Task: estimate the an independent-particle absorption spectrum (r2SCAN, shifted to HSE06's gap) result for LiPa3O8 (No. 221) (gap: HSE06, wavelength: 589, thickness: 500).
Answer: calculated optical absorption edge minus bandgap 0.70 eV, optical constant n at 589 nm 2.28 and 589 nm birefringence 0.000

Q: What does r2SCAN meta-GGA give for the (100) surface of Ba2ScGaSnO3 (P4/nmm)?
A: The γ_surf is 0.68 J/m².

Task: estimate the HSE06 hybrid DFT result for GdTaO4 (P2/c) (remark: the magnetic order is undecided).
Answer: site magnetic moment (max.) 6.88 μB, magnetization 0.00 T and lowest energy among non-FM spin configurations, referenced to FM -1 meV per magnetic atom
In the lab, GdTaO4 (C2/c) shows a saturation moment per atom of 1.147 μB (powder, saturating magnetisation at 2 K and 9 T).

Q: What does r2SCAN+U give for Ti23RuO48 (Cm)?
A: The shear modulus G is 66 GPa and the Young's modulus (Y) is 179 GPa.

Task: estimate the HSEsol result for GdGa15As16 (No. 217).
Answer: calculated bandgap energy 1.37 eV

Task: estimate the HSE06 hybrid DFT result for GaCr3O6 (Pna21).
Answer: net spin moment 0.00 μB/atom

Q: What does r2SCAN meta-GGA give for Mg5Co2Ti7N14 (C2/m)?
A: The net spin moment is 0.00 μB/atom.

Q: What does r2SCAN meta-GGA give for ScGaGe (Cmcm)?
A: The formation enthalpy is -0.57 eV/atom.

Task: estimate the r2SCAN meta-GGA result for the NaSr3Fe8As8(001) surface (No. 12).
Answer: γ_surf 0.70 J/m²

Task: estimate the r2SCAN meta-GGA result for AlSbO4 (No. 13).
Answer: V/N 10.0 Å^3/atom

Task: estimate the r2SCAN+rVV10 result for CsThIr3Ge3 (No. 129).
Answer: theoretical density 9.90 g/cm³, energy relative to competing phases 63 meV/atom, E_coh per atom 5.87 eV/atom and density of states at the Fermi energy 0.39 per eV per atom

Task: estimate the r2SCAN meta-GGA result for BaSrSiO4 (No. 62).
Answer: bulk modulus B 86 GPa

Task: estimate the r2SCAN+rVV10 result for CuMgBeInTe4 (No. 82).
Answer: shear modulus G 22 GPa and Young's modulus (Y) 57 GPa

Q: What does r2SCAN+U+rVV10 give for TaVO5 (No. 14)?
A: The calculated direct gap E_g^dir is 2.12 eV.

Q: What does r2SCAN meta-GGA give for ZnAlAsS (No. 160)?
A: The calculated bandgap energy is 1.82 eV.

Task: estimate the r2SCAN+rVV10 result for copper at an interstitial site in Sc2Te2Se (No. 70) (remark: in a cell of 20 atoms).
Answer: relaxation volume Ω_rel of an interstitial copper atom -0.7 Å^3